DFT results

When Ge (space group Ia-3) (at 8 GPa) is calculated with PBE+D3(BJ), the volume is 19.2 A^3/atom. Measurements on Ge (Fd-3m) at ambient pressure find a volume of 22.63 Å³/atom (298 K, diffraction). We ran PBE on C54-titanium disilicide (+2% uniaxial strain along [010]) and found that its N(E) within ~0.2 eV of E_F is 0.369 states/eV per atom.